Formula; Space group; Case; Theory; B_0 [GPa]; experiment
HfTiNbRuN4; P2/m; -; PET-OMat-S (machine-learned potential); 267; -
InBPAs; R3m; -; PBEsol; 82; -
Li2VSe2; Fmm2; -; PET-OMat-S (machine-learned potential); 31; -
ordered PbS0.2Te0.8; I4/mmm; -; PBE; 39; -
h-ScN; P63/mmc; P63/mmc starting geometry; PBE; 161; ScN (Fm-3m): bulk modulus = 221 GPa (powder, synchrotron XRD in a diamond anvil cell to 53.9 GPa)
LiPd7; Fm-3m; -; LDA; 198; -
tantalum niobium carbide (Ta2NbC3); Ima2; -; MACE-MPA-0 (machine-learned potential); 259; -
ordered GaTe0.25Se0.25S0.5; P3m1; -; rVV10; 32; -